Compound, Space group, Case, Method, VBM depth below vacuum [eV], measured
rock-salt SnSe (110) surface, "Fm-3m, No. 225", 8.4 Å slab, optB88-vdW, 4.77, "SnSe (orthorhombic (GeS-type, Pnma)): ionisation energy = 4.92 eV ((100) face, XPS secondary cut-off)"
In5AsSb4, I-4, "(100) surface, 20.3 Å film", DFT-r2SCAN, 4.45, -
K2SiH6 (11-20) surface, "P-3m1, No. 164", 5.3 Å slab, DFT (LDA), 3.37, -
CsRhSe2, P-3m1, "(11-20) surface, 11.6 Å film", DFT-r2SCAN, 3.04, -